First-principles data

We ran GGA-PBEsol on PbGe [F-43m] (on the lattice of SnGe) and found that its N(E<sub>F</sub>) is 0.126 states/eV per atom.
When AlBN<sub>4</sub>Sc<sub>2</sub> [Cm] is calculated with MS2, the calculated minimum direct band gap is 2.680 eV.
We ran MACE-MPA-0 (machine-learned potential) on Al<sub>2</sub>LaMn [P4/mmm] and found that its Hill-averaged shear modulus G<sub>H</sub> is 28.02 GPa, its E<sub>VRH</sub> is 73.60 GPa, its elastic modulus C<sub>11</sub> is 68.63 GPa, its elastic modulus C<sub>12</sub> is 60.01 GPa, its elastic modulus C<sub>13</sub> is 57.83 GPa and its elastic modulus C<sub>33</sub> is 120.5 GPa.
When Se<sub>2</sub>TeY<sub>2</sub> [I-4m2] is calculated with GW (G0W0 from PBE), the calculated minimum direct band gap is 1.603 eV.
When CaTaSbO6 [F-43m] is calculated with SevenNet-0+D3(BJ) (machine-learned potential), the formation energy is -2.39 eV atom⁻¹.
When InAl2P2As [I-4m2] is calculated with GGA-PBEsol, the elastic modulus C<sub>33</sub> is 108.1 GPa, the elastic modulus C<sub>44</sub> is 50.68 GPa and the harmonic mean of the directional hole effective masses is 0.237 m_e.
Experimentally, unstrained InTe (Fm-3m) has a volume of 29.22 Å³/atom (diffraction). We ran PBE+D3(BJ) on InTe [P63/mmc] (+1.6% uniaxial strain along [11-20]) and found that its volume per atom is 35.7 A^3/atom.
We ran optB88-vdW on S<sub>4</sub>SnZr [P3m1] and found that its calculated minimum direct band gap is 1.558 eV.
We ran DFT-LDA on MoSe<sub>2</sub>Te<sub>2</sub>V [P3m1] ((0001) in-plane biaxial strain of +0.5%) and found that its DOS within ~0.2 eV of E<sub>F</sub> is 0.337 states/eV per atom, its near-E<sub>F</sub> spin polarization is -35.98 %, its largest atomic spin magnetic moment is 0.850 Bohr magnetons, its energy relative to the unstrained structure is 0.599 meV per atom and its mean in-plane normal stress in the tension-positive convention is 0.852 GPa.
We ran PW91 on CuKO [F-43m] (keeping the KNaO lattice) and found that its calculated band-gap energy is 0.00 eV.
We ran DFT-LDA on ordered As<sub>2</sub>Se<sub>0.5</sub>S<sub>0.5</sub> [P-3m1] and found that its DOS within ~0.4 eV of E<sub>F</sub> is 0.384 states/eV per atom.
When Al<sub>2</sub>LuO<sub>6</sub>Y [P-3m1] is calculated with PW91 (remark: doubtful: it includes the strain energy of another functional's geometry), the formation energy is -3.28 eV atom⁻¹.
When MnZn [Pm-3m] is calculated with PET-OMat-S (machine-learned potential), the bulk modulus B<sub>0</sub> is 86 GPa.
When HfVNb2N4 [P2/m] is calculated with r²SCAN, the DOS within ~0.2 eV of E<sub>F</sub> is 0.520 states/eV per atom.
We ran DFT-LDA on a two-dimensional crystal of HfNbSSeTe<sub>2</sub> (remark: doubtful) and found that its DOS within ~0.2 eV of E<sub>F</sub> is 0.654 states/eV per atom.
In the lab, unstrained LaCl3 (hexagonal, P63/m) shows a static permittivity of 8.02 (single crystal, in the basal plane, 82 K, IR reststrahlen reflection fit). When hexagonal lanthanum trichloride [P6<sub>3</sub>/m] ((0001) in-plane biaxial strain of -2.4%) is calculated with GGA-PBEsol, the total (electronic + ionic) dielectric constant is 9.1.
When Mg<sub>2</sub>TlZn [F-43m] is calculated with r²SCAN, the ρ is 6.204 g cm⁻³, the mean nearest-neighbour (NN) spacing is 3.025 Å, the lattice constant a is 6.985 Å and the average nearest-neighbor distance at the 8-coordinate Zn site is 3.025 Å.
We ran PET-OMat-S (machine-learned potential) on Al<sub>2</sub>InNP<sub>2</sub> [I-4m2] and found that its softest optical mode frequency at q = 0 (negative if unstable) is 81.46 cm⁻¹.
Measurements on BPS4 (I222) find a = 5.25, b = 5.6, c = 9.04 Å (diffraction, on the paper's own axes) and a density of 2.12 g/cm³ (α, orthorhombic, calculated from measured lattice parameters, X-ray). We ran PBE+D3(BJ) on boron thiophosphate [I222] and found that its lattice constant a is 5.233 Å, its unit-cell edge length b is 5.484 Å, its c is 8.842 Å, its ρ is 2.225 g cm⁻³ and its mean nearest-neighbour (NN) spacing is 1.954 Å.
We ran GGA-PBE on SnSiGe2 [P-4m2] and found that its elastic modulus C<sub>44</sub> is 45.51 GPa, its Poisson's ratio (Voigt–Reuss–Hill average) is 0.226, its empirically predicted hardness H<sub>V</sub> is 5.668 GPa, its longitudinal sound velocity v<sub>l</sub> (polycrystalline) is 4.750 km/s, its v<sub>t</sub> (polycrystal) is 2.826 km/s and its Debye temperature from elastic constants is 315.3 K.
When CsP2BiSe6 [P21] is calculated with PBE+D3(BJ) (remark: doubtful: it includes the strain energy of another functional's geometry), the formation energy is -0.40 eV atom⁻¹.
When ordered Mg<sub>0.5</sub>Cd<sub>0.5</sub>S [I-42d] is calculated with r2SCAN+rVV10 (remark: doubtful: it includes the strain energy of another functional's geometry), the formation energy is -1.25 eV atom⁻¹.
In the lab, WO3 (P21/c) shows a bulk modulus of 27 GPa. When tetragonal tungstic oxide [P4/nmm] is calculated with AM05, the bulk modulus B<sub>0</sub> is 170 GPa.
When C15 CaNi<sub>2</sub> is calculated with AM05, the DOS within ~0.2 eV of E<sub>F</sub> is 0.944 states/eV per atom.
When MoNb2CN2 [P-6m2] is calculated with GGA-PBEsol, the volume per atom is 10.6 A^3/atom.
We ran PW91 on AlLaLu<sub>2</sub>O<sub>6</sub> [Amm2] (remark: doubtful: it includes the strain energy of another functional's geometry) and found that its formation energy is -3.33 eV atom⁻¹.
When In [Im-3m] is calculated with GGA-PBE, the DOS within ~0.4 eV of E<sub>F</sub> is 0.480 states/eV per atom and the structural energy difference relative to the R-3m form is 2.82 meV per atom.
We ran DFT-LDA on GeSi<sub>2</sub> [I-4m2] ((001) in-plane biaxial strain of +0.5%) and found that its energy relative to the unstrained structure is 0.484 meV per atom and its mean in-plane normal stress in the tension-positive convention is 0.788 GPa.
When Al<sub>2</sub>LaO<sub>6</sub>Sc [Imm2] is calculated with LDA (VWN), the calculated minimum direct band gap is 3.584 eV.
When ordered W<sub>0.25</sub>Mo<sub>0.75</sub>Te<sub>2</sub> [P-6m2] (-2% axial strain in the [11-20] direction) is calculated with DFT-LDA, the volume per atom is 24.1 A^3/atom.
We ran GGA-PBE on Ag<sub>3</sub>Ni [Pm-3m] and found that its Poisson's ratio (Voigt–Reuss–Hill average) is 0.377, its longitudinal sound velocity v<sub>l</sub> (polycrystalline) is 3.896 km/s, its v<sub>t</sub> (polycrystal) is 1.732 km/s and its Debye temperature from elastic constants is 230.2 K.
When CaS3 [Pmm2] is calculated with PBE+D3(BJ) (remark: doubtful), the DOS within ~0.2 eV of E<sub>F</sub> is 0.159 states/eV per atom.